Calculated properties

## Ga6P2NSb3 in P3m1
GGA-PBEsol results
formation enthalpy: -0.03 eV atom⁻¹

## W2SSe3 in P3m1
r2SCAN+D3(BJ) results
B_0: 56 GPa

## strontia (SrO) in P6_3/mmc
HSE06+BSE results
electron–hole binding energy of the lowest direct excitonic state: 0.636 eV
optical reflectivity at a wavelength of 589 nm: 11.55 %
n at 589 nm: 2.030
experiment: SrO (rock-salt, Fm-3m): refractive index 1.87 (at 589 nm)

## Sc4AsTe4 in C2/m
GGA-PBEsol results
formation enthalpy: -1.31 eV atom⁻¹

## Ta4N5 in I4/m
RPA@r2SCAN results
formation enthalpy: -1.15 eV atom⁻¹

## SrCa2Pt9 in R-3m
MACE-MPA-0 (machine-learned potential) results
remark: without LO-TO splitting
highest Γ-point phonon frequency: 198 cm-1

## KRuO3 in R-3
SCAN results
electronic density of states near the Fermi level (within about 0.2 eV): 0.483 states/eV per atom

## Y2NbVO8 in I-4m2, (110) plane strained biaxially by +1%
HSE06 results
ε_⊥ (normal to the (110) plane): -1.250 %

## LiZn2ScO4 in Ama2
MACE-MPA-0 (machine-learned potential) results
Voigt–Reuss–Hill shear modulus: 40.82 GPa
Young's modulus E in the Hill approximation: 108.5 GPa
max. Γ phonon freq. (computed cell): 607.4 cm-1
energy per atom referenced to the I-42m atomic arrangement: 6.514 meV/atom
ν (Hill average): 0.330
polycrystalline longitudinal sound velocity: 6.254 km/s

## corundum-type Mg4Ta2O9, pressurized to 3 GPa
HSE06 results
computed E_g^dir: 5.981 eV

## TaCrNi6 in Pmm2
r²SCAN results
formation enthalpy: -0.15 eV atom⁻¹

## YAuSTe in R-3m
PET-OMAD-S (machine-learned potential) results
remark: doubtful: it includes the strain energy of another functional's geometry
formation enthalpy: -1.10 eV atom⁻¹

## LaInBi2 in P6/mmm
r²SCAN results
formation enthalpy: -0.66 eV atom⁻¹

## zinc cyanamide (ZnCN2) in R-3m, -2% [1-100] uniaxial strain
rev-vdW-DF2 results
average volume per atom: 10.6 Å^3/atom
experiment: unstrained ZnCN2 (I-42d): volume 13.16 Å³/atom (293 K, diffraction)

## Cs2LiRhF6 in P-3m1, -2% uniaxial strain along [11-20]
PET-MAD-S 1.6 (machine-learned potential) results
strain energy: 0.863 meV/atom
uniaxial stress σ (positive in tension): -0.824 GPa

## PtTi4Al5 in P4/m, +1.2% [001] uniaxial strain
SevenNet-l3i5 (machine-learned potential) results
remark: doubtful: it relaxed to a cell whose proportions differ from the given one's by over 8%
strain energy: 0.678 meV/atom
uniaxial stress σ (positive in tension): 1.121 GPa

## K2BaSnI6 in R3, pressurized to 2 GPa
PET-OMat-S+D3(BJ) (machine-learned potential) results
remark: doubtful: it relaxed to a cell whose proportions differ from the given one's by over 8%
average volume per atom: 41.3 Å^3/atom

## CaGe2Te3 in Immm
GLLB-SC results
harmonic average of the effective mass of holes over crystal directions: 0.136 m_e

## Pb2Cd2SnS5 in I4mm, (110) plane strained biaxially by -0.5%
HSE06 results
computed E_g: 0.61 eV

## Mg3Hg4Se2Te5 in R3m, at 2 GPa
PET-MAD-S 1.6 (machine-learned potential) results
average volume per atom: 31.2 Å^3/atom

## Sc3B2N5 in I-4m2
PET-MAD-S 1.6 (machine-learned potential) results
remark: without LO-TO splitting
highest Γ-point phonon frequency: 974 cm-1

## lithium orthotantalate (Li3TaO4) in Pmma
PET-OMat-S (machine-learned potential) results
average volume per atom: 10.4 Å^3/atom
experiment: Li3TaO4 (C2/c): volume 9.39 Å³/atom (diffraction)

## HfScRu in Pmmm, +1.5% [010] uniaxial strain
GGA-PBEsol results
average volume per atom: 18.2 Å^3/atom

## germanium oxide (GeO2) in Pbca, using the TiO2 cell parameters
TPSS results
onset energy of strong light absorption (abs. coeff. 10/μm): 3.506 eV
optical reflectivity at a wavelength of 589 nm: 15.63 %
n at 589 nm: 2.291
optical constant k at λ = 589 nm: 0.176
n at 193 nm: 2.159
optical constant k at λ = 193 nm: 0.806
experiment: unstrained GeO2 (amorphous): refractive index 1.607 (at 589 nm)